With r2SCAN, we obtain for Al6N3P2As in Pmm2 (at 8 GPa) a D(E) averaged from about 0.4 eV below to about 0.4 eV above E_F of 0.101 states/eV per atom.
Calculations on Ta3Pd2 in I4/mmm (+1.5% biaxial strain in the (100) plane) with EAM (force field) yield a volume per atom of 17 Å^3/atom.
With SevenNet-l3i5 (machine-learned potential), we obtain for Sc₂S₂Te in No. 71 a heat of formation of -1.7 eV atom⁻¹.
Calculations on AgCu₂AsSO₃ in No. 8 with HSE06 (remark: doubtful: it includes the strain energy of another functional's geometry) yield a heat of formation of -0.6 eV atom⁻¹.
With vdW-DF-cx, we obtain for Ga3AlN2As2 in Pm (+2% biaxial strain in the (001) plane) a D(E) averaged from about 0.2 eV below to about 0.2 eV above E_F of 0.027 states/eV per atom.
Calculations on LaZr₂Ru₂ in No. 139 with BEEF-vdW yield a heat of formation of -0.3 eV atom⁻¹.
Calculations on BiTl₂FeO₆ in No. 146 with r2SCAN (remark: not the ground state) yield a Θ_D (elastic) of 298.2 K.
Calculations on Ir₇Al₃ in No. 12 with PET-OMat-S (machine-learned potential) yield a volume per atom of 14 Å^3/atom.
Calculations on CrCoGe in No. 194 with WC yield a magnetic moment per atom of 0.7 μB per atom.
Calculations on C₄H₁₀F₄SiS₂ in No. 14 with rVV10 yield a Voigt–Reuss–Hill shear modulus of 4.82 GPa, an isotropic Young's modulus in the Voigt–Reuss–Hill (VRH) scheme of 13.03 GPa and a Poisson's ratio (Voigt–Reuss–Hill average) of 0.351.
With HSE06+D3(BJ), we obtain for ordered Zn₀.₂₅Hg₀.₇₅P₂ in No. 12 (ε_biax = +0.75% in the (100) plane) a computed electronic band gap of 0.0 eV.
Calculations on Ba₂SrWO₆ in No. 12 (+2.25% biaxial strain parallel to (010), zero out-of-plane strain) with HSE06 yield a computed direct band gap of 4.374 eV, a strain-induced change in total energy of 11.27 meV per atom and an average of the two in-plane principal stresses (tension taken as positive) of 5.085 GPa.
Calculations on ZrNi₂As₂ in No. 139 (constrained to the ZrNi₂P₂ lattice) with LDA yield a D(E) averaged from about 0.2 eV below to about 0.2 eV above E_F of 0.374 states/eV per atom.
With PET-MAD-S 1.6 (machine-learned potential), we obtain for CsMg₂Pb₂As₃ in No. 47 (remark: without LO-TO splitting) an ω_max(Γ) of 259 cm^-1.
With r2SCAN, we obtain for Ge3PO4F3 in P1 a computed electronic band gap of 4.7 eV.
With HSE06, we obtain for tetragonal CsPbBr₃ a volume per atom of 41 Å^3/atom. Experimentally, CsPbBr3 (Pnma) has a volume of 39.66 Å³/atom (293 K, diffraction).